DFT results

Q: What does r2SCAN+D3(BJ) give for Mo3ZrS5Te3 in P3m1?
A: The lowest optical phonon at the zone centre (negative if imaginary) is 17.31 cm⁻¹.

Q: What does PET-OMat-S (machine-learned potential) give for Ti3Zn2Ga in P4/mmm (+1.5% biaxial strain in the (001) plane)?
A: The lowest optical phonon at the zone centre (negative if imaginary) is 102.9 cm⁻¹.

Task: estimate the MEAM (force field) result for Pt8Co in I4/mmm (-0.75% biaxial strain in the (001) plane).
Answer: lowest optical phonon at the zone centre (negative if imaginary) 100.3 cm⁻¹

Q: What does SevenNet-l3i5 (machine-learned potential) give for GaV3O8 in Cm?
A: The lowest optical phonon at the zone centre (negative if imaginary) is 97.08 cm⁻¹.

Task: estimate the GGA-PBEsol result for Ca2OTe in I-42d (on the lattice of Cd2OTe).
Answer: lowest optical phonon at the zone centre (negative if imaginary) -55.16 cm⁻¹

Task: estimate the PET-OMat-S (machine-learned potential) result for IrCoLuGe2 in I-4m2 (on the lattice of LaCoIrGe2).
Answer: lowest optical phonon at the zone centre (negative if imaginary) 56.67 cm⁻¹

Task: estimate the HSE06 hybrid DFT result for Sn7C in Pmm2 (+1.5% uniaxial strain along [001]).
Answer: lowest optical phonon at the zone centre (negative if imaginary) 37.85 cm⁻¹

Q: What does r2SCAN meta-GGA give for NiHf2Si2 in Immm?
A: The lowest optical phonon at the zone centre (negative if imaginary) is 131.5 cm⁻¹.

Q: What does GGA-PBEsol give for GaRh2Hf in I4/mmm?
A: The lowest optical phonon at the zone centre (negative if imaginary) is 137.8 cm⁻¹, the resistivity from phonons at 300 K (in the basal plane) is 64.59 μΩ cm, the resistivity from phonons at 300 K (along c) is 5.430 μΩ cm, the electron-phonon coupling constant λ is 0.243 and the electrons' mean free path at 300 K is 13.49 nm.

Task: estimate the r2SCAN meta-GGA result for CaAl2Si2-type BaCd2As2 in P-3m1 (at 2 GPa).
Answer: lowest optical phonon at the zone centre (negative if imaginary) 59.31 cm⁻¹, mean lattice thermal conductivity at 300 K 4.524 W/(m K), lattice thermal conductivity across the c axis at 300 K 4.931 W/(m K) and mean lattice thermal conductivity at 300 K with a single isotope of each element 4.577 W/(m K)
Experimentally, BaCd2As2 (P-3m1) at ambient pressure has a thermal conductivity of 2.8 W/(m K) (polycrystal, 300 K, less the electrons' part) and a thermal conductivity of 2.83 W/(m K) (polycrystal, 295 K, laser flash).

Q: What does MACE-MPA-0 (machine-learned potential) give for CuZrSi2 in P4/nmm?
A: The lowest optical phonon at the zone centre (negative if imaginary) is 129.9 cm⁻¹.

Task: estimate the MACE-MPA-0 (machine-learned potential) result for Co3KCs2Se6 in C2/m (-2.4% biaxial strain in the (100) plane).
Answer: lowest optical phonon at the zone centre (negative if imaginary) 53.79 cm⁻¹